First-principles data

r²SCAN predicts that ordered Sr₀.₇₅Ca₀.₂₅O [No. 65] has a lattice parameter along the a axis of 7.180 Å, a unit cell dimension b of 10.14 Å, a cell parameter along the c axis of 3.587 Å, a ρ of 4.663 g/cm³, an avg. NN distance r_NN of 2.512 Å and a mean nearest-neighbour (NN) distance of oxygen for a coordination number of 6 of 2.538 Å.
r²SCAN predicts that Hf2ZrAl [P4/mmm] has a lattice parameter along the a axis of 4.339 Å, a cell parameter along the c axis of 4.342 Å, a ρ of 9.652 g/cm³ and an avg. NN distance r_NN of 3.068 Å.
HSE06 predicts that argyrodite Li₆PO₅Br has a lattice parameter along the a axis of 8.275 Å, a ρ of 2.726 g/cm³ and an avg. NN distance r_NN of 1.855 Å. Experimentally, it has a = 8.297 Å (X-ray diffraction).
r²SCAN gives Ga₂CdSe₃Te [No. 1] a lattice parameter along the a axis of 5.881 Å, a unit cell dimension b of 5.979 Å, a cell parameter along the c axis of 6.848 Å, a ρ of 5.257 g/cm³, an avg. NN distance r_NN of 2.489 Å and a mean nearest-neighbour (NN) distance of gallium for a coordination number of 4 of 2.478 Å.
HSE06 gives FeAsSe [P21/c] a lattice parameter along the a axis of 5.845 Å, a unit cell dimension b of 5.839 Å, a cell parameter along the c axis of 5.887 Å, a ρ of 7.545 g/cm³, an avg. NN distance r_NN of 2.321 Å and a conventional unit-cell parameter β of 113.2 degrees. As measured, it has a = 5.959, b = 5.875, c = 5.998 Å (synchrotron powder X-ray diffraction, on the paper's own axes) and a density of 7.24 g/cm³ (arsenopyrite type, 298 K, X-ray density).
r²SCAN gives Fr₆H₂BrCl₃ [No. 8] (+1.5% biaxial strain in the (100) plane) a lattice parameter along the a axis of 25.59 Å, a unit cell dimension b of 5.016 Å, a cell parameter along the c axis of 8.693 Å, a ρ of 4.829 g/cm³, an avg. NN distance r_NN of 3.468 Å and a min. Cl–1NN distance of 3.557 Å.
r²SCAN gives ZnCu₃Y₂ [No. 8] a lattice parameter along the a axis of 9.702 Å, a unit cell dimension b of 4.306 Å, a cell parameter along the c axis of 6.889 Å, a ρ of 6.649 g/cm³, an avg. NN distance r_NN of 2.622 Å and a conventional unit-cell parameter β of 131.1 degrees.
r²SCAN predicts that Ga₄NAs₂Sb [No. 121] has a lattice parameter along the a axis of 5.519 Å, a cell parameter along the c axis of 10.72 Å, a ρ of 5.740 g/cm³ and an avg. NN distance r_NN of 2.195 Å.
r²SCAN gives VZrTi₂Ge₂ [No. 115] (-0.5% biaxial strain in the (001) plane) a lattice parameter along the a axis of 3.704 Å, a cell parameter along the c axis of 7.287 Å, a ρ of 6.365 g/cm³, an avg. NN distance r_NN of 2.619 Å, a min. Ge–1NN distance of 2.618 Å and a distance from Ge to its farthest first-shell neighbor of 2.748 Å.
r²SCAN predicts that VZr₂N₃ [No. 71] has a lattice parameter along the a axis of 3.209 Å, a unit cell dimension b of 4.495 Å, a cell parameter along the c axis of 9.432 Å, a ρ of 6.724 g/cm³ and an avg. NN distance r_NN of 2.228 Å.
r²SCAN predicts that NiCa₄ [No. 221] has a lattice parameter along the a axis of 5.579 Å, a ρ of 2.095 g/cm³ and an avg. NN distance r_NN of 3.020 Å.
r2SCAN+D3(BJ) predicts that Zr3TiS8 [R-3m] (at 4 GPa) has a lattice parameter along the a axis of 7.119 Å, a cell parameter along the c axis of 16.84 Å, a ρ of 3.896 g/cm³, an avg. NN distance r_NN of 2.470 Å, a min. Zr–1NN distance of 2.522 Å and a distance from Zr to its farthest first-shell neighbor of 2.535 Å.
r²SCAN predicts that ordered HgSe₀.₂Te₀.₈ [No. 160] has a lattice parameter along the a axis of 4.598 Å, a cell parameter along the c axis of 56.20 Å, a ρ of 7.709 g/cm³ and an avg. NN distance r_NN of 2.794 Å.
r2SCAN+rVV10 gives Cs₂O [No. 164] a lattice parameter along the a axis of 4.127 Å, a cell parameter along the c axis of 6.662 Å, a ρ of 4.762 g/cm³ and an avg. NN distance r_NN of 2.833 Å. As measured, Cs2O (R-3m) has a density of 4.65 g/cm³.
r²SCAN gives tetragonal scheelite VBiO₄ [No. 88] a lattice parameter along the a axis of 5.121 Å, a cell parameter along the c axis of 11.62 Å, a ρ of 7.059 g/cm³, an avg. NN distance r_NN of 1.841 Å, a min. Bi–1NN distance of 2.430 Å and a distance from Bi to its farthest first-shell neighbor of 2.474 Å. Experiment gives it a = 5.147, c = 11.722 Å (tetragonal scheelite type). Experiment gives VBiO4 (pucherite, Pbcn) a density of 6.57 g/cm³ (calculated from X-ray cell).
HSE06 predicts that Zn₄CdSTe₄ [No. 44] has a lattice parameter along the a axis of 4.315 Å, a unit cell dimension b of 21.41 Å, a cell parameter along the c axis of 6.097 Å, a ρ of 5.402 g/cm³, an avg. NN distance r_NN of 2.557 Å and a mean nearest-neighbour (NN) distance of zinc for a coordination number of 4 of 2.621 Å.
r²SCAN gives TiMo7 [P4/mmm] a lattice parameter along the a axis of 4.448 Å, a cell parameter along the c axis of 6.309 Å, a ρ of 9.573 g/cm³ and an avg. NN distance r_NN of 2.724 Å.
r²SCAN predicts that AlNaPH [No. 186] has a lattice parameter along the a axis of 3.858 Å, a cell parameter along the c axis of 10.75 Å, a ρ of 1.964 g/cm³, an avg. NN distance r_NN of 2.020 Å, a min. P–1NN distance of 2.358 Å and a distance from P to its farthest first-shell neighbor of 2.358 Å.
r²SCAN predicts that Y₂C electride (+0.8% biaxial strain in the (0001) plane) has a lattice parameter along the a axis of 3.647 Å, a cell parameter along the c axis of 18.33 Å, a ρ of 4.478 g/cm³, an avg. NN distance r_NN of 2.497 Å, a min. C–1NN distance of 2.497 Å and a distance from C to its farthest first-shell neighbor of 2.497 Å. When unstrained Y2C (R-3m) is measured, a = 3.616, c = 17.965 Å.
r²SCAN predicts that chalcopyrite AlAgSe₂ [No. 122] has a lattice parameter along the a axis of 5.997 Å, a cell parameter along the c axis of 10.93 Å, a ρ of 4.948 g/cm³, an avg. NN distance r_NN of 2.462 Å and a mean nearest-neighbour (NN) distance of selenium for a coordination number of 4 of 2.529 Å. Measurements on it find a = 5.968, c = 10.77 Å (chalcopyrite, 298 K) and a density of 5.07 g/cm³ (chalcopyrite, X-ray).
r²SCAN gives Al3AsSb2 [P3m1] (at 1 GPa) a lattice parameter along the a axis of 4.233 Å, a cell parameter along the c axis of 10.38 Å, a ρ of 4.119 g/cm³, an avg. NN distance r_NN of 2.554 Å, a min. As–1NN distance of 2.455 Å and a distance from As to its farthest first-shell neighbor of 2.546 Å.
r²SCAN gives InAgLi₂ [No. 216] a lattice parameter along the a axis of 6.544 Å, a ρ of 5.607 g/cm³ and an avg. NN distance r_NN of 2.834 Å. Experiment gives InAgLi2 (F-43m) a = 6.58 Å (X-ray powder diffraction).
r²SCAN gives PbCaF₆ [No. 148] (remark: doubtful) a lattice parameter along the a axis of 5.522 Å and a cell parameter along the c axis of 15.37 Å.
GGA-PBEsol gives AlSnKF₆ [No. 1] (remark: doubtful) a lattice parameter along the a axis of 5.011 Å.
r²SCAN predicts that stannite SnHgCu₂S₄ (-1% uniaxial strain along [110]) has a lattice parameter along the a axis of 5.559 Å, a cell parameter along the c axis of 11.01 Å, a ρ of 5.612 g/cm³, an avg. NN distance r_NN of 2.354 Å, a min. Cu–1NN distance of 2.303 Å and a distance from Cu to its farthest first-shell neighbor of 2.305 Å. When unstrained SnHgCu2S4 (tetragonal, I-42m) is measured, a = 5.58 Å and the density is 5.56 g/cm³ (directly measured, not X-ray).
r²SCAN predicts that Ga₃InBa [No. 119] (+1% biaxial strain in the (001) plane) has a lattice parameter along the a axis of 4.725 Å, a cell parameter along the c axis of 10.97 Å, a ρ of 6.255 g/cm³, an avg. NN distance r_NN of 2.852 Å, a min. In–1NN distance of 2.778 Å and a distance from In to its farthest first-shell neighbor of 2.778 Å.
r²SCAN predicts that MgTe [No. 225] (+3% biaxial strain in the (111) plane) has a lattice parameter along the a axis of 6.031 Å, a ρ of 4.606 g/cm³, an avg. NN distance r_NN of 3.016 Å, a min. Mg–1NN distance of 3.016 Å, a distance from Mg to its farthest first-shell neighbor of 3.016 Å and a strain perpendicular to the (111) plane of -1.682 %. In experiments on unstrained MgTe (wurtzite, P63mc), the density is 3.85 g/cm³.
r²SCAN gives HfCo2Au [P4/mmm] a lattice parameter along the a axis of 3.962 Å, a cell parameter along the c axis of 3.610 Å, a ρ of 14.46 g/cm³, an avg. NN distance r_NN of 2.680 Å and a mean nearest-neighbour (NN) distance of gold for a coordination number of 12 of 2.720 Å.
r²SCAN predicts that BiMgIn [No. 216] (at 3 GPa) has a lattice parameter along the a axis of 7.028 Å, a ρ of 6.660 g/cm³, an avg. NN distance r_NN of 3.043 Å and an average In-site bond length (8 nearest neighbors) of 3.043 Å.
r²SCAN predicts that rhombohedral LaAlO3 [R-3c] has a lattice parameter along the a axis of 5.368 Å, a cell parameter along the c axis of 13.11 Å, a ρ of 6.513 g/cm³, an avg. NN distance r_NN of 2.027 Å, a min. O–1NN distance of 1.903 Å and a distance from O to its farthest first-shell neighbor of 1.903 Å. Measurements on it find a = 3.792 Å (pseudocubic, 298 K, pseudocubic cell) and a density of 6.51 g/cm³ (pseudocubic perovskite, single crystal, 298 K).
r²SCAN predicts that ZrAlCN [No. 160] has a lattice parameter along the a axis of 3.182 Å, a cell parameter along the c axis of 15.03 Å, a ρ of 5.451 g/cm³ and an avg. NN distance r_NN of 2.190 Å.
r²SCAN gives CsScS2 [P63/mmc] a lattice parameter along the a axis of 3.878 Å, a cell parameter along the c axis of 15.90 Å, a ρ of 3.880 g/cm³, an avg. NN distance r_NN of 2.830 Å, a min. S–1NN distance of 2.630 Å and a distance from S to its farthest first-shell neighbor of 2.630 Å.